DFT results

As measured, Si (Fd-3m) at ambient pressure has a volume of 20.02 Å³/atom (diffraction). Within GFN1-xTB (tight binding), Si (pressurized to 8 GPa) is found to have a volume of 20 Å³/atom.
MgZn2O3 (Cm) (-2% biaxial strain in the (001) plane) was studied in PET-OMat-S (machine-learned potential), where its volume equals 12 Å³/atom.
Within r2SCAN, NbMo3N4 (P-6m2, no. 187) (biaxial ε∥ = -2%, (10-10) plane) is found to have a volume of 10 Å³/atom.
MgHgZn3S5 (R3m, no. 160) was studied in SevenNet-l3i5+D3(BJ) (machine-learned potential), where its volume equals 21 Å³/atom.